Calculations on quadruple perovskite Cu3Mn4ThO12 with r2SCAN meta-GGA yield a maximum atomic magnetic moment μ_max of 2.95 μB, a magnetization of 0.65 T, an unsigned degree of spin polarisation at EF of 100 % and an E(lowest non-FM order) − E(FM) of -88 meV per magnetic atom. When Cu3Mn4ThO12 (Im-3) is measured, the saturation moment per atom is 0.47 μB (perovskite-like, powder, neutron diffraction).

Calculations on Pb2PtO4(0 1 0) surface (No. 55) with r²SCAN+rVV10 yield a specific surface energy of 0.68 J/m^2.

With rev-vdW-DF2, we obtain for rock-salt PbTe (Fm-3m) a calculated VBM–CBM gap of 0.77 eV. Experiment gives it a band gap of 0.32 eV (direct).

Calculations on ZnV3O8 (No. 45) with r²SCAN+U yield a bulk elastic modulus of 121 GPa.

With r²SCAN+U, we obtain for Mg8V5O16 (No. 1) a bulk elastic modulus of 166 GPa.

With r2SCAN meta-GGA, we obtain for SrRu2B2 (No. 70) a ρ of 6.82 g/cc, a decomposition energy (negative if stable) of 54 meV atom⁻¹, an E_coh of 5.69 eV atom⁻¹ and a Fermi-level density of states of 0.45 per eV per atom.

Calculations on Mg2CdO3 (No. 164) with HSE06 hybrid DFT yield a V/N of 10.5 Å3/atom.

With r2SCAN meta-GGA, we obtain for ErHf2Sn (No. 63) a ρ of 11.48 g/cc, a decomposition energy (negative if stable) of 254 meV atom⁻¹ and a Fermi-level density of states of 0.77 per eV per atom.

With r2SCAN meta-GGA, we obtain for La6OsO12 (No. 148) a bulk elastic modulus of 129 GPa.

With r2SCAN meta-GGA, we obtain for NbNi(0 0 1) surface (No. 63) (no spin) a specific surface energy of 2.50 J/m^2.

With r²SCAN+DMFT at 600 K, we obtain for Ca2TaMoO6 (P21/m) a DMFT fractional weight of one magnetic ion species in the states at the poorer gap edge of 47 %.

With HSE06 hybrid DFT, we obtain for Cs4Pd(PO4)2 (No. 2) a calculated direct band gap of 4.09 eV, a ρ of 4.19 g/cc and a decomposition energy (negative if stable) of -29 meV atom⁻¹.

Calculations on CuBeGaSe3 (No. 8) with HSE06 hybrid DFT yield a calculated VBM–CBM gap of 1.79 eV.

Calculations on Sr2(O2)F2 (C2/m) with r2SCAN meta-GGA yield a magnetic moment per atom of 0.00 μB/atom.

With r2SCAN meta-GGA, we obtain for MnAlB4 (No. 191) a maximum atomic magnetic moment μ_max of 3.38 μB, a magnetization of 0.00 T, an unsigned degree of spin polarisation at EF of 0.00 % and an E(lowest non-FM order) − E(FM) of -42 meV per magnetic atom.

Calculations on Co2Mn3O8 (No. 31) with r²SCAN+U yield a G of 68 GPa and an elastic modulus (E) of 180 GPa.

With DD-r²SCANH with spin-orbit coupling, we obtain for Cu2ZnSiTe2Se2 (No. 1) a lowest direct band-to-band transition energy minus band gap in DD-r2SCANH of 0.02 eV.

With DFT (PBEsol), we obtain for the (110) surface of Heusler MgNi2In (Fm-3m) (no spin) a vacuum work function of 4.32 eV.

Calculations on Ta2Mn3Si (No. 194) with r2SCAN meta-GGA yield a magnetic moment per atom of 0.00 μB/atom.

Calculations on MgMo2O4 (No. 227) with r²SCANh yield a V/N of 11.7 Å3/atom.

Calculations on LiAs (No. 14) with the RPA on the volume (on r²SCAN's orbitals) yield a V0 (RPA) of 17.89 Å3/atom. In the lab, it shows a volume of 18.01 Å³/atom (diffraction).

Calculations on KMnPO4 (P-1) with r²SCAN+U yield a ΔEf of -2.49 eV atom⁻¹.

Calculations on OsAsTe (No. 14) with r2SCAN meta-GGA yield a ΔEf of -0.13 eV atom⁻¹.

With evGW0, we obtain for β-MgMoO4 a calculated VBM–CBM gap of 6.91 eV. In the lab, MgMoO4 (C2/m) shows an optical gap of 4.97 eV (the energy at which the edge's Urbach tails converge, from 100 to 500 K, by optical absorption, on a single crystal).

Calculations on Li3SrPd (No. 107) with r2SCAN meta-GGA yield a V/N of 23.6 Å3/atom.

Calculations on the (10-11) surface of alpha-Si3N4 (P31c) with r²SCAN+rVV10 (remark: may be polar) yield a specific surface energy of 3.21 J/m^2. Measurements on Si3N4 (phase not stated) find a mean surface energy of 1.8 J/m² (powder, clean, not oxidised).

With r2SCAN meta-GGA, we obtain for Sr2GaTaO6 (I4/m) a ρ of 7.07 g/cc, a decomposition energy (negative if stable) of -35 meV atom⁻¹ and an E_coh of 6.19 eV atom⁻¹.

Calculations on Sc5S7 (P-1) with r2SCAN meta-GGA yield a V/N of 20.6 Å3/atom.

Calculations on CaSiO3-walstromite with G0W0 with the Bethe-Salpeter equation (from r²SCAN) yield a calculated G0W0+BSE optical gap of 7.29 eV, a G0W0-BSE energy of the first direct exciton of 7.29 eV and a calculated Eb of the optical-gap exciton of 0.69 eV.

With r²SCAN+rVV10, we obtain for K3Cu3P2 (R-3m) a ρ of 3.40 g/cc, a decomposition energy (negative if stable) of -40 meV atom⁻¹ and an E_coh of 3.18 eV atom⁻¹.

With HSE06 hybrid DFT, we obtain for NaSrP (No. 216) a calculated VBM–CBM gap of 2.29 eV.

With r2SCAN meta-GGA, we obtain for Gd2Ni8P (Amm2) (remark: the magnetic order is undecided) a magnetic moment per atom of 1.16 μB/atom.